{"formula": "Au-Ag compound Au3Ag8", "sg": "C2/m, monoclinic", "case": "(1 0 0) facet, 13.1 Å thick", "xc": "HSE06", "vacuum work function [eV]": 4.21}
{"formula": "Mn-Fe-Co-Ni compound Mn2FeCo5Ni12", "sg": "Pm, monoclinic", "xc": "HSE06", "remark": "doubtful: it includes the strain energy of another functional's geometry", "MnFe3Ni6–MnCo3Ni6 mixing energy (P21/m endmembers as reference) [meV per atom]": -22.95}
{"formula": "BaPtZn", "sg": "P-6m2", "case": "(11-20) surface, 13.2 Å film", "xc": "HSE06", "remark": "doubtful", "vacuum work function [eV]": 2.73}
{"formula": "CoPt3Cu3", "sg": "R3m", "case": "(11-20) surface, 6.6 Å film", "xc": "r²SCAN", "calculated Eg [eV]": 0.00}
{"formula": "Gd5Se2O10Br3", "sg": "C2/m, monoclinic", "case": "antimony atom occupying a selenium lattice site, substituted fraction x = 1/4", "xc": "GGA-PBEsol", "remark": "doubtful", "substitution energy [eV]": -0.20}
{"formula": "Ba6O5F", "sg": "C2/m", "case": "(010) surface, 11.6 Å film", "xc": "r²SCAN", "surface energy per unit area [J m-2]": 0.87}
{"formula": "Al2SSe2", "sg": "Imm2", "case": "(110) surface, 10.8 Å film", "xc": "GGA-PBEsol", "electron affinity χ [eV]": 4.23}
{"formula": "SnGeS3", "sg": "P21/c, monoclinic", "measured": "band gap 2.23 eV", "xc": "HSE06", "calculated lowest direct band-gap energy E_dir [eV]": 2.357, "harmonic average of the effective mass of holes over crystal directions [mₑ]": 0.636}
{"formula": "tin germanide (SnGe11)", "sg": "R3, rhombohedral", "case": "phosphorus atom occupying a germanium lattice site (site 2 of 7), substituted fraction x = 1/44", "xc": "r²SCAN", "a [angstrom]": 7.018, "c [angstrom]": 20.05, "average bond length at the dopant site (4 nearest neighbors) [angstrom]": 2.449, "ΔV_atom/V_atom [%]": -0.005}
{"formula": "ScLuCF2", "sg": "C2/m, monoclinic", "xc": "r²SCAN", "atomic volume [A^3/atom]": 12.9}
{"formula": "Fe2Si", "sg": "P-3m1", "xc": "GGA-PBEsol", "DOS within ~0.4 eV of EF [states/eV per atom]": 0.672, "electron spin polarization in an energy window around EF [%]": 22.58, "largest single-site spin moment (m_max) [μ_B]": 2.552}
{"formula": "ThPb3", "case": "(111) film, about 11 Å thick", "xc": "LDA", "calculated Eg [eV]": 0.00}
{"formula": "ZnCu2GeS2Te2", "sg": "Fmm2, orthorhombic", "case": "bismuth atom occupying a germanium lattice site, substituted fraction x = 1/4", "xc": "HSE06", "substitution energy [eV]": 0.93}
{"formula": "iridium tin selenide (IrSnSe)", "sg": "P21/c, monoclinic", "case": "antimony atom occupying a tin lattice site, substituted fraction x = 1/12", "xc": "HSE06", "calculated widest band gap in the vicinity of the Fermi level [eV]": 0.645, "calculated occupied-unoccupied gap [eV]": 0.000}
{"formula": "SnGeSi4", "sg": "I-4m2, tetragonal", "case": "(1 0 0) facet, hydrogen-terminated film, 8.0 Å thick", "xc": "GGA-PBEsol", "ionisation energy [eV]": 4.43}
{"formula": "RaAlSiH", "sg": "P3m1", "xc": "HSE06", "median optical transition energy [eV]": 3.542}
{"formula": "Ti2WCuAl8", "sg": "Amm2", "xc": "HSE06", "DOS within ~0.4 eV of EF [states/eV per atom]": 0.323}
{"formula": "FeCd4OTe2Se2", "sg": "C2, monoclinic", "xc": "r²SCAN", "mean bond length at the Se site for 4-fold coordination [angstrom]": 2.628, "mean bond length at the Te site for 4-fold coordination [angstrom]": 2.775}
{"formula": "V-Fe-Al compound VFe4Al3", "sg": "P4/mmm, tetragonal", "xc": "GGA-PBEsol", "a [angstrom]": 2.833, "c [angstrom]": 11.37}
{"formula": "Si4CGe3", "sg": "C2", "case": "neutral Cu interstitial, 64-atom cell, from the pure elements", "xc": "r2SCAN+SOC", "remark": "doubtful: it includes the strain energy of another functional's geometry", "defect formation enthalpy ΔHf [eV]": 1.77}
{"formula": "V-Mn-Al compound VMnAl2", "sg": "F-43m, cubic", "case": "(1 1 0) facet, 12.4 Å thick", "xc": "HSE06", "remark": "doubtful", "calculated Eg [eV]": 0.00}
{"formula": "Mg4NiO5", "sg": "C2/m", "case": "Fe substituting for Ni, 1 in 5", "xc": "vdW-DF-cx", "total spin magnetic moment of the cell [μ_B]": 12, "largest single-site spin moment (m_max) [μ_B]": 3.577}
{"formula": "silver thallium sulfide (AgTlS)", "sg": "Pnma, orthorhombic", "case": "(0 1 0) facet, 6.5 Å thick", "xc": "GGA-PBEsol", "average nearest-neighbor distance ⟨dNN⟩ [angstrom]": 2.591, "z_max − z_min of the slab's atomic positions [angstrom]": 4.717, "minimum nearest-neighbour distance [angstrom]": 2.378}
{"formula": "barium strontium thallium iodide (BaSrTl2I6)", "sg": "R3, rhombohedral", "xc": "HISS", "calculated widest band gap in the vicinity of the Fermi level [eV]": 4.531, "calculated occupied-unoccupied gap [eV]": 4.531}